Computed values

a hydrogen-like model (on r2SCAN+rVV10's band mass) predicts that interstitial H in Ag2HgGeTeSe3 in Cm (remark: a hydrogen-like estimate) has a depth of the defect donor level from the conduction band edge (HSE06 hybrid functional) of 0.01 eV and a HSE06 trap depth of the deepest defect level, relative to the nearest band edge of 0.01 eV.
r2SCAN gives Ho2IrGa3 in Cm (remark: 4f moments left out) a magnetic moment per atom of 0.00 Bohr magnetons per atom.
r2SCAN+rVV10 predicts that Tb<sub>3</sub>GaTe<sub>2</sub> in No. 12 has a shear modulus μ of 37 GPa and a Young's modulus E of 92 GPa.
r2SCAN predicts that the (101) surface of tetragonal WSi2 in I4/mmm (remark: on (101), nearest to Si) has an activation barrier E<sub>a</sub> for dissociative adsorption of CO<sub>2</sub>(g) calculated with the r2SCAN functional of 0.707 eV.
QSGW with the vertex gives rock-salt BaTe in No. 225 a QP energy gap at the vertex-corrected QSGW level of 3.12 eV and a vertex-corrected QSGW direct band gap of 3.55 eV.
r2SCAN gives Ni3Si4 in Pnma a formation energy of -0.31 eV per atom.
r2SCAN predicts that LaPdIn in No. 189 has a mean atomic volume of 24.2 Å³/atom.
RPBE predicts that a (100)-oriented Pt<sub>3</sub>SnBi<sub>2</sub> surface in No. 63 (remark: on (100), next to Bi and Pt) has a RPBE activation energy for O<sub>2</sub> dissociation from the gas phase of 0.59 eV, a transition-state energy E<sub>TS</sub> for dissociative adsorption of O<sub>2</sub> with the RPBE functional of 0.59 eV and a final-state energy E<sub>FS</sub> for O<sub>2</sub> dissociation (adjacent fragments, RPBE) of -1.01 eV.
r2SCAN+rVV10 gives HfCl4 in P2/c a mean atomic volume of 26.8 Å³/atom. Experimentally, it has a volume of 27.35 Å³/atom (diffraction).
r2SCAN gives Cu<sub>2</sub>HgSnTeS<sub>3</sub> in No. 8 a shear modulus μ of 23 GPa and a Young's modulus E of 61 GPa.
the study of doping limits (r2SCAN, against HSE06's band edges) predicts that LaYO<sub>3</sub> in No. 73 has a p-type pinning level E<sub>pin</sub> − E<sub>VBM</sub> of 0.67 eV, a CBM energy minus n-type Fermi-level pinning energy of -0.09 eV and a min(n-type doping limit below CBM, p-type doping limit above VBM) of -0.09 eV.
r2SCAN+rVV10 gives a (10-11)-oriented Cs<sub>4</sub>CaF<sub>6</sub> surface in No. 167 a surface energy γ of 0.40 J/m^2.